WC run on cubic CrNi3 (space group Pm-3m), in the CrIr3 lattice finished: magnetic moment = 0.6 μB/atom
rev-vdW-DF2 run on InSnSb (space group P3m1) finished: Debye temperature (elastic) = 183.7 K
hybrid DFT (HSE06) run on tetragonal Li2TlAsO4 (space group I-42m) finished: cell volume per atom = 14 Å^3/atom
DFT (PBEsol) run on Ni2SiO4 spinel, (111) in-plane biaxial strain of -1.5% finished: cell volume per atom = 9 Å^3/atom; vs experimental value: unstrained Ni2SiO4 (Fd-3m): volume 9.30 Å³/atom (293 K, diffraction)